| Crystal | Space group | System | Theory | Remark | net magnetic moment μ [μ_B/atom] | experiment |
|---|---|---|---|---|---|---|
| β-Ni2O7P2 | - | - | MS0 | - | 0.4 | - |
| ReNiSn | F-43m | on the lattice of MnNiSn | PBEsol+SOC | - | 0.6 | - |
| ferberite (FeWO4) | P2/c | +0.75% biaxial strain in the (001) plane | LDA+U | - | 0.7 | - |
| CoFe5MnNi | No. 71 | ε_biax = +3% in the (001) plane | r2SCAN-L | - | 2.2 | - |
| FeTl2 | No. 141 | - | optB88-vdW | - | 0.7 | - |
| Co2Au2CuSb | P-6m2 | - | PBEsol | - | 0.3 | - |
| MnO4 | No. 10 | ↑↓↑↓ spin stacking of (100) planes | HSE06+D3(BJ) | - | 0.0 | - |
| CuZrF6 | I4/m | - | optB88-vdW | - | 0.1 | - |
| BaFeO6ScSr | No. 216 | with the lattice vectors of BaSrScTiO6 | r2SCAN | - | 0.3 | - |
| HfS8TiVZr | No. 10 | with the lattice vectors of HfZrTiSnS8 | LDA | - | 0.1 | - |
| MnAg6Pt2 | Immm | spins alternating (110) planes | PBEsol | - | 0.0 | - |
| Ag2Co2Ir3 | No. 8 | ε_biax = -0.8% in the (001) plane | PBEsol | - | 0.6 | - |
| Nb2WVS8 | Pmm2 | - | HSE06+D3(BJ) | doubtful | 0.2 | - |
| Mn5Ga | Cmmm | - | optB86b-vdW | - | 0.6 | - |
| NpOSe | No. 129 | +2.4% uniaxial deformation along [100] | HSE06 | doubtful: the cells may be in different spin or electronic states, so their differences needn't come from the stated change | 1.0 | - |
| Fe2Te3Tl | No. 63 | ↑↓↑↓ spin order | PBEsol | - | 0.0 | - |
| SSe7Sn3V | No. 156 | - | r2SCAN+D3(BJ) | - | 0.1 | - |
| GdNiO2 | No. 123 | pressure: 4 GPa | r2SCAN+SOC | - | 2.0 | - |
| VSn4S10 | P-3m1 | - | r2SCAN+D3(BJ) | - | 0.1 | - |
| CrIr5 | No. 65 | all spins aligned parallel | MS-PBEl | - | 0.2 | - |
| Mn6FeInO2 | Fm-3m | - | HSE06 | - | 2.7 | - |
| Lu2IrCo | P4/mmm | - | PBEsol | - | 0.1 | - |
| CuGdSTe | No. 166 | +1% uniaxial deformation along [0001] | EV93 | - | 1.7 | - |
| Co3Sn2S2 | R-3m | -1% biaxial strain in the (10-10) plane | vdW-DF2 | - | 0.1 | unstrained Co3Sn2S2 (shandite, R-3m): saturation moment per atom 0.12 μB (single crystal, 5 K, VSM hysteresis loop with fit) |